Comparing methods with experiment: lattice constant c

AlB2-type CaGa2 (P6/mmm): lab: 4.323 Å (AlB2 type); 4.32 Å (C32); 4.31 Å (AlB2 type); 4.327 Å (C32) | calculated: DFT-PBE 4.312 Å; DFT-r2SCAN 4.391 Å
UHg2 (P6/mmm): lab: 3.218 Å (AlB2 type); 3.22 Å (AlB2 type); 3.23 Å (C32); 3.225 Å (hexagonal) | calculated: DFT-PBEsol 2.957 Å
CeNiGa (P-62m): lab: 3.979 Å | calculated: DFT (LDA) 3.947 Å; DFT-r2SCAN 3.977 Å
ThCuPO (P4/nmm): lab: 8.283 Å | calculated: DFT-r2SCAN 8.305 Å